First-principles data

TiCuGaAl [Pmmm], on the lattice of HfCuGaAl by HSE → calculated E_gap 0.0 eV
fluorite-type strontium chloride, uniaxial [110] strain of -2.4%, laterally clamped by GW (G0W0@r2SCAN) → calculated E_gap 7.9 eV; vs experiment: unstrained SrCl2 (Fm-3m): band gap 7.5 eV
monoclinic Ag2H6N2IBr [Pm] by PBEsol+D3 → calculated E_gap 2.1 eV
ScGaN2 [P4/nmm] by HSE → calculated E_gap 1.5 eV
tetragonal Ba4PbO5 [I4], +1% equibiaxial strain in (001) by evGW0@r2SCAN → calculated E_gap 3.6 eV
B5P3NSb [R3m] by OFR2 → calculated E_gap 0.0 eV
monoclinic Y6InGa2P3 [C2/m] by r²SCAN → calculated E_gap 0.0 eV
orthorhombic Li3Ag [Cmmm] by HISS → calculated E_gap 0.0 eV
MgCN2 [R-3m], +1.5% shear strain between [11-20] and [1-100] by HSE → calculated E_gap 5.1 eV
tetragonal PdNiGe [P4/nmm] by MGGAC → calculated E_gap 0.0 eV
orthorhombic dicalcium cuprate [Immm], uniaxial [100] strain of -3%, laterally clamped by r²SCAN → calculated E_gap 0.0 eV; vs experiment: unstrained Ca2CuO3 (Immm): band gap 1.7 eV (electron spectroscopy)
SrAg5 [P6/mmm], -1.5% biaxial strain in the (11-20) plane by HSE → calculated E_gap 0.0 eV
tetragonal thorium nitride chloride [P4/nmm] by HSE → calculated E_gap 3.7 eV; vs experiment: band gap 3.79 eV (UV-vis diffuse reflectance)
rhombohedral Ti2Ge5C7 [R3m] by r2SCAN+SOC → calculated E_gap 1.0 eV
orthorhombic ordered Sc0.25Ga0.25Al0.5N [Cmmm], -1.5% axial strain in the [100] direction by r²SCAN → calculated E_gap 2.6 eV
rhombohedral indium monosulfide [R3m], -3.6% equibiaxial strain in (0001) by BEEF-vdW → calculated E_gap 1.5 eV; vs experiment: unstrained InS (Pnnm): band gap 1.9 eV (single crystal, 300 K, optical measurements)